{"compound": "ULi3F6", "space_group": "#12", "method": "harmonic phonons (r2SCAN+U, with PBEsol+U's Born charges)", "lowest q = 0 optical phonon wavenumber at the r2SCAN+U level (negative for an unstable mode) [cm⁻¹]": 53, "mean phonon wavenumber at the r²SCAN+U level [cm⁻¹]": 293, "r2SCAN+U ZPE [meV atom⁻¹]": 54.5, "maximum phonon frequency ω_max calculated with r²SCAN+U [cm⁻¹]": 643}
{"compound": "K2Ti4O9", "space_group": "C2/c", "method": "r2SCAN+U, harmonic", "lowest q = 0 optical phonon wavenumber at the r2SCAN+U level (negative for an unstable mode) [cm⁻¹]": 45, "max. phonon frequency at q = 0 (r2SCAN+U, without NAC) [cm⁻¹]": 884, "lowest vibrational frequency among modes that double the unit cell (r2SCAN with Hubbard U, negative for an unstable mode) [cm⁻¹]": 11, "imaginary soft-mode frequency from r2SCAN with a Hubbard U correction (most negative value, 0 if none) [cm⁻¹]": 0, "maximum phonon frequency ω_max calculated with r²SCAN+U [cm⁻¹]": 905, "mean phonon wavenumber at the r²SCAN+U level [cm⁻¹]": 364}
{"compound": "delafossite copper(I) gallium oxide", "method": "r2SCAN+U, harmonic", "lowest q = 0 optical phonon wavenumber at the r2SCAN+U level (negative for an unstable mode) [cm⁻¹]": 125, "max. phonon frequency at q = 0 (r2SCAN+U, without NAC) [cm⁻¹]": 722, "lowest vibrational frequency among modes that double the unit cell (r2SCAN with Hubbard U, negative for an unstable mode) [cm⁻¹]": 49, "imaginary soft-mode frequency from r2SCAN with a Hubbard U correction (most negative value, 0 if none) [cm⁻¹]": 0, "maximum phonon frequency ω_max calculated with r²SCAN+U [cm⁻¹]": 765, "mean phonon wavenumber at the r²SCAN+U level [cm⁻¹]": 349, "expt.": "highest zone-centre phonon 729 cm⁻¹ (rhombohedral delafossite, Raman spectroscopy)"}
{"compound": "Cu2CaO2", "space_group": "#62", "system": "element: Ca", "method": "r2SCAN+U, harmonic", "lowest q = 0 optical phonon wavenumber at the r2SCAN+U level (negative for an unstable mode) [cm⁻¹]": 53, "max. phonon frequency at q = 0 (r2SCAN+U, without NAC) [cm⁻¹]": 632, "lowest vibrational frequency among modes that double the unit cell (r2SCAN with Hubbard U, negative for an unstable mode) [cm⁻¹]": 38, "imaginary soft-mode frequency from r2SCAN with a Hubbard U correction (most negative value, 0 if none) [cm⁻¹]": 0, "maximum phonon frequency ω_max calculated with r²SCAN+U [cm⁻¹]": 657, "mean phonon wavenumber at the r²SCAN+U level [cm⁻¹]": 271}